Task: estimate the r2SCAN+rVV10 result for a BiScSe3(10-1) slab [P2_1/m] (outermost layer Se, subsurface Se and Sc, from the bulk band edges).
Answer: IP 5.67 eV

Task: estimate the HSE result for a (001) slab of Cs3(HSeO4)(SeO4) [P2_1/m] (outermost layer O, subsurface Cs, from the bulk band edges).
Answer: IP 7.20 eV

Q: What does HSE give for an AgPtAsS2(010) slab [Cmc2_1] (outermost layer Ag, subsurface S, from the bulk band edges)?
A: The IP is 4.73 eV.

Q: What does HSE give for a vanadium pentafluoride(001) slab [Pnma] (outermost layer F, subsurface F and 2 F, from the bulk band edges)?
A: The IP is 11.75 eV.

Q: What does r²SCAN give for an YRuO3(010) slab [Pnma] (outermost layer O, subsurface Ru, from the bulk band edges)?
A: The IP is 5.20 eV.

Experiment gives SnSe (orthorhombic (GeS-type, Pnma)) an ionisation energy of 4.92 eV ((100) face, XPS secondary cut-off).
Q: What does HSE give for an α-tin selenide(101) slab [Pnma] (outermost layer a half-occupied layer of Sn, subsurface Sn, from the bulk band edges)?
A: The IP is 4.81 eV.

Q: What does r²SCAN give for the (011) surface of LaY7O12 [C2/c] (ending in 3 O over 6 O, from the bulk band edges)?
A: The IP is 5.97 eV.

Task: estimate the HSE result for the (11-1) surface of Cu2GaAlSe2S2 [C2] (ending in S over Ga, from the bulk band edges).
Answer: IP 6.04 eV

Q: What does HSE give for the (001) surface of Y3BiO7 [P-1] (ending in half a plane of Bi over O, from the bulk band edges)?
A: The IP is 6.39 eV.

Task: estimate the r²SCAN result for a Ba3Zn5In2O11(110) slab [F-43m] (outermost layer ZnO2 (out of Zn3InO6), subsurface 2 Ba, O, Zn2InO4 (out of Zn3InO6) and Ba2Zn4In2O8, from the bulk band edges).
Answer: IP 5.35 eV

Q: What does HSE give for a calcium metagermanate perovskite(010) slab [Pnma] (outermost layer O, subsurface Ge, from the bulk band edges)?
A: The IP is 8.19 eV.

Task: estimate the HSE result for a CaBi2O4(0001) slab [R-3m] (outermost layer Bi, subsurface O, from the bulk band edges).
Answer: IP 5.01 eV

Task: estimate the HSE result for a La3CoAlS7(10-10) slab [P6_3] (outermost layer a half-occupied layer of Co, subsurface S, from the bulk band edges).
Answer: IP 6.10 eV

Q: What does HSE give for a SnGe3O8(011) slab [Immm] (outermost layer 2 O, subsurface 2 Ge, from the bulk band edges)?
A: The IP is 9.40 eV.

Task: estimate the r²SCAN result for a KBiP2S6(001) slab [P2_1] (outermost layer a half-occupied layer of K, subsurface S, from the bulk band edges).
Answer: IP 4.95 eV

Task: estimate the HSE result for a PtSnTe(100) slab [P2_13] (outermost layer SnTe, subsurface 2 Pt, from the bulk band edges).
Answer: IP 4.88 eV